Computed values

We ran DFT-r2SCAN on Fe2P-type Pt2Ge and found that its energy of formation is -0.36 eV per atom.

When Li2O (Fm-3m) is measured, a = 4.611 Å (anti-fluorite, 298 K). When antifluorite Li2O is calculated with LAK, the lattice constant a is 4.597 Å.

In experiments on Rh2 S3 (Pbcn), a = 8.462, b = 5.985, c = 6.138 Å (diffraction, on the paper's own axes). When Rh2 S3 in #60 is calculated with LAK, the lattice constant a is 8.678 Å, the lattice constant b is 6.103 Å and the lattice constant c is 6.282 Å.

Experiment gives Ta2Al (P42/mnm) a formation enthalpy of -34.2 kJ/mol (298 K, Knudsen effusion mass spectrometry). We ran DFT-PBE on σ-Ta2Al and found that its energy of formation is -0.25 eV per atom.

In the lab, AgInSe2 (I-42d) shows a = 6.102, c = 11.69 Å (chalcopyrite, 298 K). We ran vdW-DF2 on chalcopyrite AgInSe2 and found that its lattice constant a is 6.417 Å and its lattice constant c is 12.344 Å.

When PtSi (Pnma) is measured, the formation enthalpy is -120 kJ/mol (298.15 K). When orthorhombic PtSi is calculated with r2SCAN+D4, the energy of formation is -0.70 eV per atom.

Experimentally, ZnGeN2 (Pna21) has a band gap of 3.4 eV (vapor-liquid-solid grown, photoluminescence). We ran DFT-HSE06 on beta-NaFeO2-type ZnGeN2 and found that its calculated least direct gap is 3.29 eV.

When PbS (Fm-3m) is measured, a = 5.93 Å (single crystal, 300 K). When rock-salt PbS is calculated with revTPSS, the lattice constant a is 5.964 Å.

Experiment gives MgO (Fm-3m) a = 4.2 Å (rock salt, powder XRD). When rock-salt MgO is calculated with optB86b-vdW, the lattice constant a is 4.228 Å.

Experimentally, AlAs (F-43m) has a cohesive energy of 3.78 eV per atom. We ran diffusion Monte Carlo on zinc-blende AlAs in #216 (geometry: r2SCAN) and found that its cohesive energy is 3.82 eV per atom.

Measurements on GaAs (F-43m) find a = 5.65 Å (unstrained). When zinc-blende GaAs in F-43m is calculated with DFT-PBE, the lattice constant a is 5.744 Å.

When marcasite-type RuAs2 in #58 is calculated with r2SCAN+rVV10, the energy of formation is -0.47 eV per atom.

Experiment gives GdAs (Fm-3m) a formation enthalpy of -74.4 kcal/mol (NaCl structure). When NaCl-type GdAs is calculated with r2SCANh, the energy of formation is -1.78 eV per atom.

We ran r2SCAN0 on γ-Ni31Si12 and found that its net moment is 0.01 μB per atom.

When Cd1 Ge2 Na2 S6 in #9 (geometry: r2SCAN) is calculated with G₀W₀@r2SCAN, plus r2SCAN's shift by spin-orbit coupling, the calculated band gap is 4.07 eV.

Experimentally, Hg2 Pt1 (P4/mmm) has a volume of 21.33 Å³/atom (diffraction). We ran LAK on Hg2 Pt1 in #123 and found that its volume is 24.6 Å³ per atom.